Calculated properties

With DFT-PBEsol, we obtain for delta-Ni2Al3 [P-3m1] a density of states within about 0.2 eV of the Fermi energy of 0.260 states/eV per atom, a polycrystalline shear modulus in the Voigt-Reuss-Hill approximation of 92.82 GPa, a VRH-averaged elastic modulus E of 228.9 GPa, a single-crystal elastic constant C11 of 257.6 GPa, a single-crystal elastic constant C12 of 88.85 GPa and a single-crystal elastic constant C13 of 72.95 GPa. Experimentally, Ni2Al3 (P-3m1) has a Young's modulus of 229 GPa (nanoindentation).

With DFT-HSE06, we obtain for Mg2Cd2ZnTe5 [R3m] a density of states within about 0.2 eV of the Fermi energy of 0.212 states/eV per atom.

Calculations on Zr2Mn3In [R-3m] (at 5 GPa) with DFT-PBEsol yield a density of states within about 0.2 eV of the Fermi energy of 1.060 states/eV per atom.

With MS-B86bl, we obtain for TiPdZn6 [C2/m] a density of states within about 0.2 eV of the Fermi energy of 0.527 states/eV per atom.

Calculations on NbW2Mo4 [C2/m] (pressure: 4 GPa) with SOGGA yield a density of states within about 0.2 eV of the Fermi energy of 0.478 states/eV per atom.

Calculations on Ag2Te3 [Immm] with rev-vdW-DF2 yield a density of states within about 0.2 eV of the Fermi energy of 0.301 states/eV per atom.

Calculations on Mg4PdAg2 [R-3m] with DFT-HSE06 yield a density of states within about 0.2 eV of the Fermi energy of 0.315 states/eV per atom, a polycrystalline shear modulus in the Voigt-Reuss-Hill approximation of 28.00 GPa, a VRH-averaged elastic modulus E of 72.43 GPa, a single-crystal elastic constant C11 of 97.79 GPa, a single-crystal elastic constant C12 of 47.81 GPa and a single-crystal elastic constant C13 of 35.06 GPa.

Calculations on IrSi [Pmmn] with MS-B86bl yield a density of states within about 0.2 eV of the Fermi energy of 0.431 states/eV per atom and a ⟨vF⟩ of 5.302 10⁵ m/s.

Calculations on Ag2Cu4Pt [Imm2] with DFT-PBEsol yield a density of states within about 0.2 eV of the Fermi energy of 0.331 states/eV per atom.

With r2SCAN+rVV10, we obtain for ZrTiSe3Te [Cm] (at 3 GPa) (remark: doubtful: the average over energy may be far from the value at the Fermi level itself, and can even change the other way) a density of states within about 0.2 eV of the Fermi energy of 0.183 states/eV per atom.

With BEEF-vdW, we obtain for HfTaV2C4 [C2/m] (+4.5% axial strain in the [100] direction) (remark: doubtful: the average over energy may be far from the value at the Fermi level itself, and can even change the other way) a density of states within about 0.2 eV of the Fermi energy of 0.412 states/eV per atom.

Calculations on IrMn8 [I4/mmm] with DFT-HSE06 (remark: not the ground state; doubtful) yield a density of states within about 0.2 eV of the Fermi energy of 0.779 states/eV per atom.

With optB88-vdW, we obtain for TaPt6Sn [P4/mmm] (lattice parameters set to TaPt6Ga values) a density of states within about 0.2 eV of the Fermi energy of 0.553 states/eV per atom.

With DFT (LDA), we obtain for ZrNb2Ti3Ge2Si [Amm2] (+2.4% isotropic strain within the (010) plane) a density of states within about 0.2 eV of the Fermi energy of 0.364 states/eV per atom.

With DFT (LDA), we obtain for SrCaP4 [C2] (pressure: 3 GPa) (remark: doubtful: the k-mesh, or the interpolation on it, may be too coarse) a density of states within about 0.2 eV of the Fermi energy of 0.267 states/eV per atom.

Calculations on SmCo3B2 [P6/mmm] with DFT-r2SCAN yield a density of states within about 0.2 eV of the Fermi energy of 0.716 states/eV per atom, a degree of spin polarisation around EF of 69.64 % and a largest atomic spin magnetic moment of 5.177 μ_B.

With rev-vdW-DF2, we obtain for Cu4STe3 [P4mm] a density of states within about 0.2 eV of the Fermi energy of 0.573 states/eV per atom.

Calculations on In2GeS4 [I-4m2] with LAK yield a density of states within about 0.2 eV of the Fermi energy of 0.096 states/eV per atom.

With DFT-PBEsol, we obtain for SrMgAg2In2 [P-3m1] (-0.5% isotropic strain within the (0001) plane) a density of states within about 0.2 eV of the Fermi energy of 0.425 states/eV per atom and a mean biaxial stress (tension positive) of -0.714 GPa.

Calculations on Ti2AuNiCu2In2 [P-4m2] (lattice parameters set to Zr2AuNiCu2In2 values) with optPBE-vdW yield a density of states within about 0.2 eV of the Fermi energy of 0.406 states/eV per atom.

With DFT-HSE06, we obtain for Ni5GaP [P4/mmm] a density of states within about 0.2 eV of the Fermi energy of 0.102 states/eV per atom, a polycrystalline shear modulus in the Voigt-Reuss-Hill approximation of 99.79 GPa, a VRH-averaged elastic modulus E of 257.2 GPa, a single-crystal elastic constant C11 of 310.9 GPa, a single-crystal elastic constant C12 of 163.4 GPa and a single-crystal elastic constant C13 of 139.5 GPa.

With vdW-DF2, we obtain for Y2Pt3PdAl2 [P3m1] a density of states within about 0.2 eV of the Fermi energy of 0.509 states/eV per atom.

Calculations on Zr6O2N [P-31m] (lattice parameters set to Zr6C2N values) with DFT-PBEsol yield a density of states within about 0.2 eV of the Fermi energy of 0.599 states/eV per atom, a polycrystalline shear modulus in the Voigt-Reuss-Hill approximation of 81.21 GPa, a VRH-averaged elastic modulus E of 204.2 GPa, a single-crystal elastic constant C11 of 286.4 GPa, a single-crystal elastic constant C12 of 71.87 GPa and a single-crystal elastic constant C13 of 71.56 GPa.

Calculations on Co4RuSi5 [P4/m] with DFT-PBEsol yield a density of states within about 0.2 eV of the Fermi energy of 0.640 states/eV per atom.